Computed values

- rhombohedral FePtPdNi (R3m, no. 160), biaxial ε∥ = -2%, (10-10) plane: PBEsol magnetization M 0.99 μ_B/atom
- Fe2Pb (P63/mmc): PET-OMat-S (machine-learned potential) lowest zone-center optical phonon frequency (negative if imaginary) -85.52 1/cm
- antiperovskite Mn3GaC: PBEsol unit-cell parameter a 3.762 Å, mass per unit volume 7.688 g/cm^3, average nearest-neighbor distance ⟨dNN⟩ 2.037 Å [experiment: a = 3.899 Å (powder, diffraction)]
- orthorhombic ZnB4Pb (Pmmm, no. 47): LDA (remark: doubtful: it includes the strain energy of another functional's geometry) E_form 0.66 eV per atom
- orthorhombic Ga2B2N3Sb (Pmm2, no. 25), P = 2 GPa: rev-vdW-DF2 volume per atom 13.7 Å^3/atom
- hexagonal WS2 (P63/mmc, no. 194), biaxial ε∥ = +2%, (0001) plane: PBE+D3(BJ) volume per atom 18.0 Å^3/atom [experiment: unstrained WS2 (P63/mmc): volume 17.68 Å³/atom (diffraction)]
- Fe2CoPt3Ni2 (Pmm2), +6.75% shear strain between [001] and [010]: MACE-MPA-0 (machine-learned potential) strain energy 22.78 meV per atom, tangential stress 8.157 GPa
- monoclinic ordered Mg0.25Cd0.25Zn0.5O (Pm, no. 6): AM05 (remark: doubtful: it includes the strain energy of another functional's geometry) E_form -1.54 eV per atom
- monoclinic PdNi3Si4 (Pm, no. 6): GFN1-xTB (tight binding) (remark: doubtful: it relaxed to a cell whose proportions differ from the given one's by over 8%) bulk modulus K 101 GPa
- NiAs-type AlAs: BLYP lowest zone-center optical phonon frequency (negative if imaginary) 66.43 1/cm
- AsSbSTe2, sheet, +1.5% biaxial strain in its plane: PBE+D3(BJ) strain energy 4.116 meV per atom, avg. in-plane σ2D (tension > 0) 1.338 N/m
- rhombohedral FeCoNi2 (R-3m, no. 166), biaxial ε∥ = -1%, (0001) plane: AM05 magnetization M 1.32 μ_B/atom
- tetragonal Ti2Ru3RhAl2 (P4/mmm, no. 123), biaxial ε∥ = +1%, (001) plane: PBE mean density of states in a window of roughly ±0.2 eV centred on EF 0.365 states/eV per atom, strain energy 3.123 meV per atom, average of the two in-plane principal stresses (tension taken as positive) 4.045 GPa
- monoclinic ordered Si0.5Ge2.5N4 (Pm, no. 6), biaxial ε∥ = +1.5%, (001) plane: PBEsol me* 0.28 m_e
- zinc-blende ZnO: SCAN (remark: doubtful; without LO-TO splitting) highest-frequency Γ mode without LO–TO splitting 415 1/cm [experiment: ZnO (P63mc): highest zone-centre phonon 552 cm⁻¹ (the silent B1 mode, at 10 K, by inelastic neutron scattering, on a single crystal)]
- monoclinic HfNb3Si3Ge (Pm, no. 6): MACE-MPA-0 (machine-learned potential) bulk modulus K 183 GPa
- monoclinic Ta2Ru2IrCo3 (C2/m, no. 12): PBEsol volume per atom 13.2 Å^3/atom
- WMoSe4 (P-6m2), -2.25% uniaxial strain along [0001]: CHGNet 0.3.0+D3(BJ) (machine-learned potential) volume per atom 19.6 Å^3/atom
- hexagonal ordered MoS0.5Se1.5 (P-6m2, no. 187): GFN1-xTB (tight binding) (remark: doubtful: it relaxed to a cell whose proportions differ from the given one's by over 8%) calculated lowest direct bandgap 0.404 eV
- hexagonal ScIn2AlO6 (P-6m2, no. 187): PBEsol (remark: doubtful: it includes the strain energy of another functional's geometry) E_form -2.42 eV per atom
- Pb2SnHfO6 (R3m), -4.5% uniaxial strain along [11-20], other dimensions held: HSE06@PBE calculated band gap 3.97 eV
- cubic Na2OsBr6 (Fm-3m, no. 225): HSEsol calculated band gap 0.00 eV
- tetragonal Pd5InAs (P4/mmm, no. 123), biaxial ε∥ = +1%, (001) plane: PBE volume per atom 16.8 Å^3/atom
- In6TeSe3S2, isolated sheet: HSE06@PBE (remark: doubtful) CBM depth below vacuum 4.15 eV
- rhombohedral Zr2Co2BiSb (R3m, no. 160): r²SCAN calculated lowest direct bandgap 1.144 eV
- tetragonal Sr2TiNbO6 (P4/mmm, no. 123): PBEsol E_form -3.12 eV per atom
- SrBaNb2O6 (Fm-3m): PBE volume per atom 13.7 Å^3/atom
- LiMo3O4 (Cmmm), at 20 GPa: LDA mean density of states in a window of roughly ±0.2 eV centred on EF 0.431 states/eV per atom
- cubic LiRuSc2 (Fm-3m, no. 225): LDA volume per atom 16.2 Å^3/atom
- tetragonal ordered Ba0.5Sr0.5HfO3 (P4/mmm, no. 123), uniaxially strained by +1% along [110]: r²SCAN volume per atom 14.2 Å^3/atom
- PbSnO3 (I4/m), -3% biaxial strain in the (001) plane: SevenNet-l3i5 (machine-learned potential) volume per atom 17.2 Å^3/atom [experiment: unstrained PbSnO3 (Fd-3m): volume 15.39 Å³/atom (diffraction)]
- tetragonal LaIrGe (I41md, no. 109): PBE E_form -0.83 eV per atom